At the WC level, the (101̄0) face of trigonal Al₃Cu [P3̄m1, no. 164] (thickness t = 7.3 Å) shows a D(E) averaged from about 0.2 eV below to about 0.2 eV above EF of 0.318 states/eV per atom. At the PBEsol level, monoclinic Sn₃Pb₃S₃Te₂Se [Cm, no. 8] shows a largest normal-mode wavenumber at the simulation cell's Brillouin-zone center of 172.0 cm⁻¹ and a mixing enthalpy with respect to R3m PbSnSSe and R3m PbSnSTe of 6.063 meV/atom. At the PBE+D3(BJ) level, Sᵢ⁰ in trigonal Bi₃Te₂S [P3̄m1, no. 164] (supercell size: 36 atoms) shows a largest host-atom relaxation distance of 0.657 angstrom. At the PBE+D3(BJ) level, orthorhombic SnO [Pmn2₁, no. 31] shows a lattice parameter along the a axis of 3.351 angstrom, a unit cell dimension b of 5.723 angstrom, a length of lattice vector c of 3.867 angstrom, a ρ of 6.034 g/cc, a mean nearest-neighbor separation of 2.153 angstrom and an average layer-to-layer distance of 5.723 angstrom. In the lab, SnO (tP4, P4/nmm) shows a density of 6.45 g/cm³. At the MS2 level, CaGa [Cmcm] shows a D(E) averaged from about 0.4 eV below to about 0.4 eV above EF of 0.459 states/eV per atom. According to PBE, a sheet of SnPtS4 has an IP of 6.11 eV. At the PBEsol level, orthorhombic AlTi [Amm2, no. 38] shows a D(E) averaged from about 0.4 eV below to about 0.4 eV above EF of 0.930 states/eV per atom. According to PBEsol, the (100) face of beta-Ga₂O₃ (thickness t = 17.9 Å) has a specific surface energy of 0.60 J m⁻². According to PBEsol, the (100) surface of Ti2CN [Pmmn] (9.0 Å film) has a mean nearest-neighbor separation of 2.034 angstrom, a distance between the top and bottom atomic planes of the slab of 7.550 angstrom and a separation of the closest pair of atoms of 1.961 angstrom. According to PBEsol, the (100) face of tetragonal FeCeSi [P4/nmm, no. 129] (thickness t = 4.0 Å) has a conduction band minimum below the vacuum level of 3.12 eV. At the PET-OMat-S (machine-learned potential) level, orthorhombic W₂Ta [Fmmm, no. 69] shows an average volume per atom of 16.8 A^3/atom. According to B3LYP, orthorhombic NbScO₄ [Cmmm, no. 65] has a calculated Eg of 3.87 eV. As measured, NbScO4 (monoclinic wolframite-type, P2/c) has a band gap of 4.8 eV (powder, UV-vis diffuse reflectance).